DFT results

Task: estimate the PW91 result for C at the N position (site 2 of 2) in beta-silicon nitride (P6₃/m) (doped with 6.25% carbon).
Answer: total spin moment per cell 0.999 Bohr magnetons and maximum local spin moment 0.343 Bohr magnetons

Q: What does WC give for Bi at the Te position in ordered LiCuSe₀.₅Te₀.₅ (P4mm) (on 1 of 4 sublattice sites) (remark: doubtful: it includes the strain energy of another functional's geometry)?
A: The substitution energy is 1.16 eV.

Q: What does PBE+D3(BJ) give for a two-dimensional (2D) nanosheet of ordered SnS₁.₅Se₀.₅ (Cm) (1 ML)?
A: The hole eff. mass (directional harmonic avg.) is 0.469 m_0.

Task: estimate the r²SCAN result for a neutral single vacancy in gold (Au) (27-atom supercell) (remark: doubtful: the k-mesh, or the interpolation on it, may be too coarse).
Answer: near-Fermi-level density of states (DOS, window half-width ≈ 0.4 eV) 0.228 states/eV per atom

Task: estimate the GGA-PBEsol result for the (010) surface of HfCoNiSi2 (C2/m) (5.5 Å film).
Answer: work function φ 4.70 eV

Q: What does GGA-PBEsol give for MgZnNi4O8 (I-4)?
A: The calculated density is 5.495 g/cm³, the average nearest-neighbor distance ⟨dNN⟩ is 1.898 Å, the a is 5.823 Å, the c is 8.065 Å, the avg. distance from Mg to its 4 NNs is 1.967 Å and the avg. distance from Zn to its 4 NNs is 1.964 Å.

Task: estimate the GGA-PBE result for the (0 0 1) surface plane of rutile germanium dioxide (5.8 Å slab).
Answer: average nearest-neighbor distance ⟨dNN⟩ 1.819 Å, separation of the film's two opposite outermost atomic planes 6.386 Å and closest atom–atom distance 1.819 Å

Q: What does r²SCAN give for the (1 0 0) surface plane of AsNbSi (P4/nmm) (8.7 Å slab)?
A: The work function φ is 4.57 eV.

Task: estimate the GGA-PBE result for the (0001) surface plane of Al₃Cu₂ (P3̄m1) (10.1 Å slab).
Answer: surface energy σ 1.21 J m-2

Q: What does r²SCAN give for a neutral F interstitial in Fe2TeO6 (P42/mnm) (36-atom cell, from the pure elements) (remark: not the ground state; doubtful: it includes the strain energy of another functional's geometry)?
A: The E_form is -1.32 eV.

Task: estimate the PBE+D3(BJ) result for a two-dimensional (2D) nanosheet of 2H-tantalum disulfide (P6₃/mmc) (4 monolayers).
Answer: near-Fermi-level density of states (DOS, window half-width ≈ 0.2 eV) 0.736 states/eV per atom

Task: estimate the GGA-PBE result for a neutral Al vacancy (site 2 of 4) in Al₄C₅HfZr (R3m) (33-atom supercell, referenced to the pure elements).
Answer: E_form 6.08 eV

Q: What does HSE give for a neutral Li-on-I antisite in LiIO3 (P63) (30-atom cell)?
A: The calculated width of the largest electronic gap close to EF is 2.236 eV, the calculated energy gap between occupied and unoccupied states is 0.000 eV, the total spin moment per cell is 2 Bohr magnetons and the maximum local spin moment is 0.218 Bohr magnetons.
Experimentally, undoped LiIO3 (P63) has a band gap of 4.37 eV (room-temperature experimental gap).

Q: What does GGA-PBE give for the (001) surface of Ge (P43212) (9.0 Å film, hydrogen-capped)?
A: The E_vac − E_CBM is 3.82 eV.

Task: estimate the PBE+D3(BJ) result for Bi at the Se position (site 2 of 3) in NbSSe₃W (P3m1) (doped with 16.7% bismuth) (remark: doubtful).
Answer: near-Fermi-level density of states (DOS, window half-width ≈ 0.4 eV) 0.509 states/eV per atom

Task: estimate the GGA-PBEsol result for the neutral N self-interstitial in ordered Al₀.₇₅Ga₀.₂₅N (Pm3̄m) (32-atom supercell, referenced to the pure elements).
Answer: E_form 4.81 eV